Q: What does r²SCAN+U give for CuMoO<sub>4</sub> (P-1)?
A: The mean atomic volume is 12.8 Å^3/atom.

Q: What does Boltzmann equation in PET-OMat, on a structure that the potential relaxed and DFT didn't give for AgCu<sub>2</sub>O<sub>12</sub>Pb<sub>2</sub>V<sub>3</sub> (I4<sub>1</sub>/acd) (temperature: 300)?
A: The direction-averaged lattice thermal conductivity at 300 K from the phonon BTE with a machine-learning interatomic potential is 0.80 W m-1 K-1, the lattice contribution to the thermal conductivity at 300 K, maximum over all directions (Boltzmann transport, machine-learnt potential) is 0.90 W m-1 K-1, the Boltzmann-transport lattice thermal conductivity κ<sub>l</sub> along the poorest-conducting direction at 300 K from a machine-learned force field is 0.62 W m-1 K-1, the κ<sub>L</sub>,max/κ<sub>L</sub>,min at 300 K (MLIP, BTE) is 1.44, the Tr(κ<sub>L</sub>)/3 of the isotope-pure crystal at 300 K from the phonon Boltzmann equation with an ML interatomic potential is 0.80 W m-1 K-1 and the average phonon linewidth as a percentage of frequency at 300 K from a BTE calculation with a machine learning potential (MLP) is 7.91 %.

Q: What does r²SCAN give for BiGa<sub>2</sub>Sb<sub>2</sub> (P3m1)?
A: The mean atomic volume is 30.5 Å^3/atom.

Experimentally, CrO4Ta (alloy, P42/mnm) has a bulk modulus of 181 GPa.
Task: estimate the r²SCAN+U result for CrO<sub>4</sub>Ta (P2/m).
Answer: bulk modulus B 130 GPa

Q: What does HSE06 give for murdochite-type MnNi<sub>6</sub>O<sub>8</sub> (Fm-3m)?
A: The highest Γ-point phonon frequency without LO–TO splitting (HSE06) is 622 cm-1, the IR intensity of the strongest mode (HSE06) is 4017 km/mol per formula unit, the total IR intensity per unit volume (HSE06) is 60.17 km/mol per Å³, the fraction of the total IR intensity in the strongest line (HSE06) is 46 % and the frequency ω of the mode with the highest IR intensity at the HSE06 level is 419 cm-1.

Experimentally, In0.25Ga0.75N (alloy, P63mc) has a band gap of 2.55 eV (film, 105 nm, 295 K, optical transmission).
Q: What does HSE06 give for luzonite-type In<sub>0.25</sub>Ga<sub>0.75</sub>N?
A: The calculated min. direct gap is 2.19 eV and the calculated energy gap including spin-orbit interaction is 2.18 eV.

Task: estimate the r²SCAN result for B<sub>2</sub>Ga<sub>2</sub>Mg<sub>4</sub>Si (P-6m2).
Answer: bulk modulus B 76 GPa

Task: estimate the r²SCAN result for GaMg<sub>9</sub>O<sub>8</sub> (P-3m1).
Answer: transparency bandwidth above the lowest plasmon energy 0.53 eV, width of the photon-energy range with indefinite permittivity 0.85 eV, C* (CIE L*C*h) 49, L* colour parameter 63, a* value 12 and colour coordinate b* 48